DFT results

MACE-MPA-0 (machine-learned potential) gives Al2AsSbO8 (space group Cmmm) a volume of 9.9 Å³ per atom.

HSEsol gives MgScHf (space group I4mm) a volume of 22.6 Å³ per atom.

optB88-vdW predicts that Pt5Pd3 (space group R-3m) has a volume of 15.6 Å³ per atom.

HSE06 gives coloradoite (mercury telluride) (external pressure of 1 GPa) a volume of 34.6 Å³ per atom. When HgTe (F-43m) at ambient pressure is measured, the volume is 33.50 Å³/atom (diffraction).

PBEsol gives tetragonal BaCdIn3 (space group #119) ([100] axis strained uniaxially by -2%) a volume of 28.0 Å³ per atom.

r2SCAN predicts that tetragonal CSi11 (space group #115) has a volume of 18.3 Å³ per atom.

HISS gives stannite-type copper zinc germanium selenide a volume of 21.8 Å³ per atom. In the lab, it shows a volume of 21.73 Å³/atom (diffraction).

CHGNet 0.3.0 (machine-learned potential) gives half-Heusler ErPtBi a volume of 25.2 Å³ per atom.

HSE12s gives Lu3RhNi2 (space group P4/mmm) a volume of 18.3 Å³ per atom.

MACE-MPA-0 (machine-learned potential) predicts that trigonal K2AgIrCl6 (space group #164) ([1-100] axis strained uniaxially by -0.5%) has a volume of 29.1 Å³ per atom.

LDA predicts that cubic MgTiPdIn (space group #216) has a volume of 16.7 Å³ per atom.

r2SCAN predicts that K2NiF4-type dicalcium silicate (space group #139) (under biaxial strain of +2% in the (100) plane) has a volume of 10.9 Å³ per atom. Measurements on unstrained Ca2SiO4 (P21/c) find a volume of 12.33 Å³/atom (diffraction).

PET-OMAD-S (machine-learned potential) predicts that In3Ga (space group Pm-3m) has a volume of 23.8 Å³ per atom.

Stillinger-Weber (force field) gives rhombohedral Cd5SSeTe3 (space group #160) ([0001] axis strained uniaxially by -0.8%) a volume of 30.6 Å³ per atom.

r2SCAN-L gives tetragonal Zr3TiTa4Si4 (space group #107) a volume of 17.8 Å³ per atom.

r2SCAN+D4 gives monoclinic K2NaH3F6 (space group #12) a volume of 14.8 Å³ per atom.

PBEsol gives GaGe2Sb (space group I-42d) (at 6 GPa) a volume of 23.7 Å³ per atom.

PET-MAD-S 1.6 (machine-learned potential) predicts that rhombohedral CsRbAuCl (space group #160) has a volume of 41.5 Å³ per atom.

r2SCAN gives tetragonal Ba8Ge2AsP (space group #139) a volume of 41.0 Å³ per atom.

r2SCAN predicts that hexagonal NaZnAs (space group #187) has a volume of 22.5 Å³ per atom.

HSE06 predicts that tetragonal LuZrTi2P2 (space group #107) (under biaxial strain of +1.5% in the (001) plane) has a volume of 17.4 Å³ per atom.

r2SCAN predicts that Tl2MgSiS4 (space group I-42m) has a volume of 24.2 Å³ per atom.

LDA gives orthorhombic BaMgS2 (space group #59) a volume of 24.1 Å³ per atom.

SCAN+rVV10 predicts that hexagonal copper diselenide (CuSe2) (space group #194) has a volume of 20.4 Å³ per atom. In the lab, CuSe2 (Pnnm) shows a volume of 19.43 Å³/atom (diffraction).

TM predicts that triclinic InAsSSe3 (space group #1) has a volume of 27.4 Å³ per atom.

r2SCAN gives cubic rubidium iodide (RbI) (space group #216) a volume of 71.5 Å³ per atom. Experimentally, RbI (Fm-3m) has a volume of 49.21 Å³/atom (diffraction).

LDA gives tetragonal AgAlGeS4 (space group #82) a volume of 21.0 Å³ per atom.

rMS-RPBEl predicts that orthorhombic Nb4PdAg (space group #65) has a volume of 17.0 Å³ per atom.

HSE06 gives orthorhombic LaAg2Au2In (space group #44) a volume of 21.3 Å³ per atom.

HSE06 predicts that tetragonal CaCuSb (space group #129) has a volume of 23.2 Å³ per atom. Measurements on CaCuSb (P63/mmc) find a volume of 23.29 Å³/atom (diffraction).

PBEsol predicts that ilmenite-type ZnGeO3 (space group R-3) has a volume of 9.9 Å³ per atom.

PBEsol gives monoclinic In2Al4AsP3Sb2 (space group #5) a volume of 25.0 Å³ per atom.